Computed values

Q: What does DFT (PBE) give for α-Pt2Si (+1.5% strain applied along the [001] axis) (remark: without LO-TO splitting)?
A: The maximum zone-center phonon frequency (no LO-TO splitting) is 318 cm⁻¹.

Task: estimate the PET-MAD-S 1.6 (machine-learned potential) result for Hf3TiN4 (R-3m) (+3% biaxial strain in the (0001) plane).
Answer: average volume per atom 12 Å^3/atom

Q: What does DFT (PBEsol) give for GaAlO3 (R-3, No. 148) (under biaxial strain of -1.6% in the (0001) plane)?
A: The computed E_g^dir is 4.069 eV.
Measurements on GaAlO3 (alloy, R-3c) find a band gap of 6.45 eV (film, XPS energy-loss onset).

Q: What does DFT (PBE) give for TaV2MoSe6 (R3, No. 146) (under biaxial strain of +2.25% in the (0001) plane) (remark: doubtful)?
A: The (0001) out-of-plane strain is -2.487 %.